Computed values

HSE run on TiO2(B) (space group C2/m) (remark: doubtful: it includes the strain energy of another functional's geometry) finished: energy of formation = -3.2 eV per atom [expt.: TiO2 (phase not stated): formation enthalpy -944.7 kJ/mol (298 K)]
PET-MAD-S 1.6 (machine-learned potential) run on CaMgS2 (space group No. 63) finished: energy of formation = -2.0 eV per atom
AM05 run on LiYPtSn (space group No. 216) finished: energy of formation = -0.9 eV per atom
r²SCAN run on Ca4Ir2PdPtZn2 (space group No. 8) finished: energy of formation = -0.7 eV per atom
rVV10 run on VHgBr4 (space group No. 12) (remark: not the ground state) finished: energy of formation = -0.9 eV per atom
rSCAN run on Au3NbSe2Te2 (space group No. 35) (remark: doubtful: it includes the strain energy of another functional's geometry) finished: energy of formation = -0.4 eV per atom
WC run on SiGe2P4 (space group No. 227) finished: energy of formation = 0.2 eV per atom
HSE run on Ni2CuAl (space group I4/mmm) (remark: doubtful: it includes the strain energy of another functional's geometry) finished: energy of formation = -0.4 eV per atom [expt.: Ni2CuAl (alloy, Pm-3m): formation enthalpy -155.6 kJ/mol (high-temperature direct reaction calorimetry)]
GGA-PBEsol run on ZrSi3CGe3 (space group No. 160) finished: energy of formation = 0.0 eV per atom
PET-OMat-S (machine-learned potential) run on MnAlSi (space group No. 139) finished: energy of formation = -0.3 eV per atom
AM05 run on CsB3S5 (space group No. 1) finished: energy of formation = -0.8 eV per atom
RPA@r2SCAN run on NbNiAg (space group P63/mmc) finished: energy of formation = 0.1 eV per atom
HSE run on ordered BaHf0.5Ti0.5RhAs2 (space group No. 21) finished: energy of formation = -1.1 eV per atom
HSE run on Zn2Al7 (space group No. 162) (remark: doubtful: it includes the strain energy of another functional's geometry) finished: energy of formation = 0.0 eV per atom
GGA-PBEsol run on Bi3SbIn4O12 (space group No. 6) finished: energy of formation = -1.4 eV per atom
r2SCAN+rVV10 run on MgCdSn2SbAs3 (space group Cm) (remark: doubtful: it includes the strain energy of another functional's geometry) finished: energy of formation = -0.2 eV per atom